First-principles data

| formula | symmetry | theory | remark | E_f [eV per atom] | observed |
|---|---|---|---|---|---|
| ordered PdSe0.5S1.5 | P21, monoclinic | rVV10 | - | -0.34 | - |
| LuCuZnAs2 | P3m1 | WC | doubtful: it includes the strain energy of another functional's geometry | -0.61 | - |
| Na4SiCN4 | C2/m, monoclinic | LDA | - | -0.55 | - |
| YFe4As2 | P42/mnm, tetragonal | MACE-MPA-0 (machine-learned potential) | - | -0.44 | - |
| AuPb3 | I-42m | HSE06 | doubtful: it includes the strain energy of another functional's geometry | -0.05 | formation enthalpy -6.41 kJ/mol (at 298 K, by solution calorimetry in liquid lead) |
| La2Al2SiGeO10 | C2, monoclinic | HSE06 | - | -3.08 | - |
| RbAuCdS2 | Pcca | r2SCAN | - | -0.87 | - |
| Cs2AgCl | Cmcm, orthorhombic | MACE-MPA-0 (machine-learned potential) | - | -1.01 | - |
| YSeO3F | P21/c, monoclinic | optB86b-vdW | doubtful: it includes the strain energy of another functional's geometry | -2.58 | - |
| GaAlAsSb | R3m, rhombohedral | PBEsol | - | -0.21 | - |
| VFe3Mn2Ge2N2 | Fmm2, orthorhombic | r2SCAN | doubtful: it includes the strain energy of another functional's geometry | -0.17 | - |
| BaPdO3 | P63mc, hexagonal | r2SCAN+rVV10 | - | -1.71 | - |
| D03 Ta3W | Fm-3m, cubic | PET-OMat-S (machine-learned potential) | - | -0.03 | - |
| InScO3 | R3m | r2SCAN | - | -2.78 | - |
| SrLa4Se5 | I4/mmm, tetragonal | r2SCAN+D3(BJ) | doubtful: it includes the strain energy of another functional's geometry | -2.29 | - |
| Ti4SnTe8 | F-43m, cubic | r2SCAN | doubtful | -0.72 | - |